Computed values

cubic niobium stannide, lead-on-tin substitution, 1/8 substitution; DFT (PBEsol); lattice constant a 5.265 Å; mean distance from the doped site to its 12 nearest neighbours 2.973 Å; change in volume per atom 0.358 %
α-chromium metal; DFT (PBE) (remark: doubtful); lattice constant a 2.846 Å; density 7.494 g/cm³; mean distance to the nearest neighbour 2.464 Å; mean distance from Cr to its 8 nearest neighbours 2.464 Å [measured: a = 2.88 Å, density = 7.1 g/cm³ (bcc)]